{"formula": "Ca3FeNb2O9", "sg": "P-3m1", "xc": "AM05", "density of states within about 0.4 eV of the Fermi energy [states/eV per atom]": 0.160, "spin polarisation near the Fermi level [%]": -88.98, "maximum site-projected spin moment [μ_B]": 3.599}
{"formula": "AgNi3Cu2", "sg": "P-3m1", "xc": "DFT-r2SCAN", "density of states within about 0.4 eV of the Fermi energy [states/eV per atom]": 0.901, "spin polarisation near the Fermi level [%]": -58.93, "polycrystalline shear modulus in the Voigt-Reuss-Hill approximation [GPa]": 62.84, "modulus of elasticity (Hill average) [GPa]": 167.9, "C11 [GPa]": 277.8, "C12 [GPa]": 121.9}
{"formula": "ZnSiO3 (zinc metasilicate)", "sg": "R3c", "measured": "ZnSiO3 (phase not stated): formation enthalpy -1260 kJ/mol (298 K)", "xc": "DFT-HSE06", "E_form [eV per atom]": -2.18}
{"formula": "NbW2CN2", "sg": "Amm2", "case": "-1% uniaxial strain along [100]", "xc": "DFT-PBEsol", "cell volume per atom [A^3/atom]": 10.3}
{"formula": "Cu3Si (tricopper silicide)", "sg": "Fm-3m", "xc": "DFT-r2SCAN", "cell volume per atom [A^3/atom]": 11.7}
{"formula": "RbHg2GaTe4", "sg": "I222", "case": "on the lattice of RbHg2InTe4", "xc": "GW (G0W0@PBEsol)", "calculated lowest direct band-gap energy E_dir [eV]": 2.014}
{"formula": "NiNa2CuO4", "sg": "P2/m", "xc": "DFT-PBEsol", "calculated energy gap [eV]": 0.00}
{"formula": "L12 TiRh3", "case": "+3.6% biaxial strain in the (110) plane, other dimensions held", "xc": "MVS", "mean magnitude of the group velocity on the Fermi surface [10⁵ m/s]": 3.653}
{"formula": "Ca2In", "sg": "P-62m", "xc": "DFT-HSE06", "remark": "doubtful", "density of states within about 0.2 eV of the Fermi energy [states/eV per atom]": 0.363}
{"formula": "anti-Ruddlesden–Popper Ca4Bi2O", "case": "+4.5% biaxial strain in the (100) plane", "xc": "DFT-PBEsol", "average electron effective mass [mₑ]": 0.22}
{"formula": "Ta3Sn", "sg": "Pm-3n", "case": "+3% uniaxial strain along [111]", "measured": "unstrained Ta3Sn (Pm-3n): volume 18.36 Å³/atom (diffraction)", "xc": "DFT (LDA)", "cell volume per atom [A^3/atom]": 18.0}
{"formula": "Tl2PbBr4", "sg": "C2/m", "xc": "PET-MAD-S 1.6 (machine-learned potential)", "wavenumber of the lowest-lying optical phonon at the Brillouin zone centre (negative if imaginary) [cm-1]": 25.48}